Simulation summary

## NaWN2 (P63/mmc)
r²SCAN results
formation enthalpy: -0.51 eV/atom

## CoHf2O5 (Cmc21)
r2SCAN+U results
ρ: 9.00 g cm⁻³
E_hull (compound itself excluded from the hull): 25 meV atom⁻¹

## CdGaAsS (R3m)
r²SCAN results
ρ: 5.02 g cm⁻³
E_hull (compound itself excluded from the hull): 12 meV atom⁻¹
E_coh: 3.05 eV/atom

## SrNiN (P42/mmc)
r²SCAN results
ρ: 5.36 g cm⁻³
E_coh: 4.38 eV/atom

## ordered Sc0.25In0.75N (P63mc)
r²SCAN results
cell volume per atom: 15.3 Å³/atom

## ZnHf2O5 (Pnma)
r²SCAN results
formation enthalpy: -3.17 eV/atom

## Ba3La2Sb4 (P63/mcm)
r²SCAN results
ρ: 5.85 g cm⁻³
E_hull (compound itself excluded from the hull): 326 meV atom⁻¹
E_coh: 3.78 eV/atom
N(EF): 0.11 per eV per atom

## MgNb2O6 (Pbcn), nonmagnetic calculation
r²SCAN results
theoretical smallest direct gap: 2.88 eV
lab value: MgNb2O6 (Pbcn): optical gap = 4.2 eV (single crystal, 15 K, optical absorption edge)

## Cs5KAsI3 (Pmc21), nonmagnetic calculation
r²SCAN results
formation enthalpy: -1.19 eV/atom

## ZrTi3CrMn3Fe4(0001) surface (R3m)
r²SCAN results
surface energy per unit area: 2.42 J/m2

## KV3Si6O17 (Cm)
r2SCAN+U+rVV10 results
shear elastic modulus: 24 GPa
E-modulus: 61 GPa

## CaReSiO5 (C2/c), (100) surface
r²SCAN results
surface energy per unit area: 1.18 J/m2

## Na2Be2Ni7ScAl12O36 (P3)
r²SCAN results
formation enthalpy: -2.41 eV/atom

## VH2 (I4/mmm)
r²SCAN results
formation enthalpy: -0.28 eV/atom

## CdBe2O3 (P42/mnm)
r²SCAN results
net magnetic moment μ: 0.00 μ_B/atom

## Nb2MoO6 (P2/c)
r2SCAN+U results
remark: the magnetic order is undecided
largest atomic magnetic moment: 1.80 μ_B
μ_0M_s: 0.00 T
magnetic energy difference ΔE = E_other − EFM (lowest-energy other order): -1 meV per magnetic atom

## In2Sn2O5 (P21/m)
r2SCAN+rVV10 results
cell volume per atom: 15.8 Å³/atom

## Bi2IrTe5 (P-1)
r²SCAN results
net magnetic moment μ: 0.00 μ_B/atom

## BiSc2O5 (P1)
r2SCAN+rVV10 results
theoretical smallest direct gap: 1.57 eV

## Ir4B (P21/m)
r²SCAN results
ρ: 20.15 g cm⁻³
E_hull (compound itself excluded from the hull): 52 meV atom⁻¹
E_coh: 7.01 eV/atom
N(EF): 0.67 per eV per atom

## ZrSnF8 (P42/m)
r²SCAN results
average voltage vs. Li down to 1.5 V: 2.61 V
gravimetric Li capacity (1.5 V lower cut-off): 444 mAh/g
volumetric change when discharged against lithium to a 1.5 V cut-off: -11 %

## KYMo3O8 (R-3m)
r2SCAN+rVV10 results
theoretical E_gap: 1.82 eV

## LiCuIn2Te4 (P2221)
r2SCAN+rVV10 results
ρ: 5.42 g cm⁻³
E_hull (compound itself excluded from the hull): 6 meV atom⁻¹
E_coh: 3.17 eV/atom

## NbNi3Se5 (P4/mmm)
r2SCAN+rVV10 results
ρ: 7.22 g cm⁻³
E_hull (compound itself excluded from the hull): 160 meV atom⁻¹
E_coh: 4.32 eV/atom
N(EF): 0.24 per eV per atom

## CuHgSbSe3 (P213)
r2SCAN+rVV10 results
cell volume per atom: 27.9 Å³/atom

## vacancy-ordered double perovskite Cs2SnCl6
r²SCAN results
cell volume per atom: 31.9 Å³/atom
lab value: volume = 30.97 Å³/atom (diffraction)

## Fe5Sn (Cmmm)
r²SCAN results
ρ: 8.36 g cm⁻³
E_hull (compound itself excluded from the hull): 54 meV atom⁻¹
E_coh: 4.38 eV/atom
N(EF): 0.68 per eV per atom

## SnTa4WO14 (Cc), no spin
r2SCAN+rVV10 results
theoretical E_gap: 1.78 eV

## BiRuTaO7 (P21)
r2SCAN+rVV10 results
cell volume per atom: 12.8 Å³/atom

## Co6Ir (Fm-3m)
r²SCAN results
ρ: 10.10 g cm⁻³
E_hull (compound itself excluded from the hull): 244 meV atom⁻¹
E_coh: 4.83 eV/atom
N(EF): 0.71 per eV per atom

## Mn3Al5 (I4/mmm)
r²SCAN results
ρ: 4.42 g cm⁻³
E_coh: 3.74 eV/atom
N(EF): 0.285 per eV per atom

## AuIn2Bi (R-3m)
r2SCAN+rVV10 results
cell volume per atom: 26.4 Å³/atom